DFT results

PET-OMat-S (machine-learned potential) gives MoTa2 [P-3m1] an elastic constant C44 of 69.80 GPa, a ν_VRH of 0.368, a longitudinal wave speed cL in a polycrystal of 4.444 km/s, a transverse elastic wave velocity in the polycrystal of 2.030 km/s and a Debye temperature from elastic constants of 263.1 K. GGA-PBEsol predicts that Hf2Zr4C3N3 [Cm] has a ΔEf of -1.49 eV per atom. GGA-PBE gives Hf2GaAl [Cmmm] (remark: without LO-TO splitting) a highest-frequency Γ mode without LO–TO splitting of 293 1/cm. r²SCAN gives In3Te2S [I4/mmm] a lattice parameter along the a axis of 4.315 Å, a lattice constant c of 17.97 Å, a mass density of 6.270 g cm⁻³, an average nearest-neighbor distance of 2.866 Å, a min. Te–1NN distance of 3.012 Å and a longest Te bond length in the first coordination shell of 3.254 Å. GGA-PBE gives CrVSe4 [Imma] (at 2 GPa) a longest Se bond length in the first coordination shell of 2.487 Å and a relative change in volume ΔV/V0 of -5.937 %. GGA-PBEsol gives Ti2Fe3Ga [P63/mmc] an electronic DOS in a window of about ±0.4 eV centered on the Fermi energy of 0.754 states/eV per atom, a spin polarization P close to the Fermi level of 8.70 % and a maximum local spin moment of 1.574 Bohr magnetons. GGA-PBEsol predicts that BaPb3S2Se2 [R-3m] has a V/N of 28.6 A^3/atom. MACE-MPA-0 (machine-learned potential) predicts that Ba2PbHfO6 [Fm-3m] has a V/N of 15.6 A^3/atom. GGA-PBE gives Ca3BaS [Pm-3m] a mass density of 2.461 g cm⁻³, an average nearest-neighbor distance of 3.142 Å, a lattice parameter along the a axis of 5.803 Å and an average distance from the Ba site to its 12 nearest neighbors of 4.103 Å. LDA predicts that NbSnS2 [P6_3/mmc] (at 6 GPa) has an electronic DOS in a window of about ±0.2 eV centered on the Fermi energy of 0.305 states/eV per atom. GGA-PBEsol gives Hf2ZrTiS8 [I-42m] a mass density of 5.305 g cm⁻³, an average nearest-neighbor distance of 2.421 Å, a lattice parameter along the a axis of 6.091 Å, a lattice constant c of 12.70 Å and a mean distance between the S site and its first-shell neighbors of 2.480 Å. LDA predicts that In2GaP2As [Imm2] has a calculated direct gap Eg,dir of 0.538 eV. WC predicts that SnSi3O8 [P3m1] (remark: doubtful: it includes the strain energy of another functional's geometry) has a ΔEf of -2.34 eV per atom. PBE0@PBE gives Cd2ZnTe3 [I-4m2] a calculated E_gap of 2.08 eV. PET-OMat-S+D3(BJ) (machine-learned potential) predicts that Y3InN4 [R-3m] ((0001) in-plane biaxial strain of +2.4%, no out-of-plane cell relaxation) has an energy difference ΔE with respect to the unstrained lattice of 19.56 meV/atom and an average in-plane stress (tensile positive) of 8.868 GPa. r²SCAN+D3(BJ) predicts that ordered MoS0.5Se1.5 [P3m1] has a CBM effective mass of 0.70 m₀. GGA-PBEsol predicts that TiTaSi2 [R-3m] has a basal-plane ρλ of 11.26 10⁻¹⁶ Ω m² and a product of resistivity and electron mean free path along the c direction of 13.09 10⁻¹⁶ Ω m². HSE predicts that AlB3N4 [P-6m2] (at 4 GPa) has a calculated direct gap Eg,dir of 3.405 eV. In experiments on Si0.5Ge0.5 (alloy, amorphous), the optical gap is 1.43 eV (film, hydrogenated a-Si,Ge:H, about 50 at.% Ge, magnetron sputtered, Tauc plot). HSEsol gives SiGe [Pmma] a calculated E_gap of 0.88 eV. revTPSS gives PdPtSi2 [P2_1/m] (remark: doubtful: it includes the strain energy of another functional's geometry) a ΔEf of -0.65 eV per atom. In experiments on unstrained RuAs2 (Pnnm), the volume is 16.61 Å³/atom (diffraction). SevenNet-0 (machine-learned potential) predicts that marcasite-type RuAs2 [Pnnm] (+1.5% uniaxial strain along [010]) has a V/N of 17.3 A^3/atom. GGA-PBE gives Y2InGaO6 [P-6m2] a V/N of 13.6 A^3/atom. r²SCAN+SOC predicts that ZrTa2C3 [P-3m1] (+0.8% [0001] uniaxial strain) has a V/N of 11.7 A^3/atom. GGA-PBEsol gives GdMnInO4 [I4mm] an electronic DOS in a window of about ±0.2 eV centered on the Fermi energy of 0.262 states/eV per atom, a spin polarization P close to the Fermi level of -60.22 % and a maximum local spin moment of 6.759 Bohr magnetons. LDA gives GeBr4 [P-43m] ((001) in-plane biaxial strain of +4.5%, no out-of-plane cell relaxation) an energy difference ΔE with respect to the unstrained lattice of 5.183 meV/atom and an average in-plane stress (tensile positive) of 0.486 GPa. GGA-PBEsol predicts that Ga3PAsSb [P3m1] has a bulk elastic modulus of 65 GPa. GGA-PBEsol gives PbCdSn2S4 [C2/m] (biaxially strained by -1.5% in the (100) plane) (remark: doubtful: the gap is so narrow that the bands may be inverted) a harmonic mean of the directional hole effective masses of 0.263 m₀. GGA-PBEsol gives V6As5P [P-62m] a lattice parameter along the a axis of 5.547 Å, a lattice constant c of 6.469 Å, a mass density of 6.851 g cm⁻³, an average nearest-neighbor distance of 2.420 Å, a min. V–1NN distance of 2.388 Å and a longest V bond length in the first coordination shell of 2.498 Å. Measurements on LiGaO2 (Pna21) find a volume of 10.75 Å³/atom (diffraction). PBEsol+D3(BJ) gives alpha-LiGaO2 [R-3m] a V/N of 8.8 A^3/atom. rev-vdW-DF2 predicts that Pt2SSe2Te [P3m1] has a V/N of 21.9 A^3/atom. GLLB-SC predicts that CuBS2 [I-42d] (-1.2% biaxial strain in the (001) plane) has a harmonic mean of the directional hole effective masses of 0.596 m₀. SevenNet-l3i5 (machine-learned potential) predicts that ordered Sn0.5Si0.5C [P6_3mc] (+1.5% [11-20] uniaxial strain) has a V/N of 13.3 A^3/atom.